When CaF2 (Fm-3m) is measured, the refractive index is 1.434 (average index). When CaF2 (Fm-3m) is measured, the size of the birefringence is 0.0025 (evaporated film, from columnar microstructure, optic axis normal to film). CaF2 [Fm-3m] (on the r2SCAN structure) was studied in r2SCAN with independent particles and r2SCAN's gap, at long wavelengths, where its refractive index equals 1.50 and its birefringence equals 0.000.

In experiments on YB6 (Pm-3m), the bulk modulus is 165.9 GPa (cubic CaB6-type, 300 K, synchrotron X-ray diffraction in diamond anvil cell). Within SCAN, yttrium hexaboride (YB₆) [Pm3̄m] is found to have a bulk modulus of 182 GPa.

Within optB86b-vdW, β-MnS [F-43m] (remark: in its own antiferromagnetic order) is found to have a magnetic moment of 0.00 μB per atom.

Experimentally, La3Se4 (I-43d) has a volume of 26.56 Å³/atom (diffraction). La₃Se₄ [I4̄3d] was studied in HSE06+D3, where its volume equals 25.1 Å³ per atom.